First-principles data

Experiment gives MgAl2O4 (Fd-3m) a volume of 9.87 Å³/atom (diffraction). r²SCAN+D3(BJ)-ATM predicts that MgAl2O4 (space group Imma) has an average volume per atom of 9.2 Å³/atom.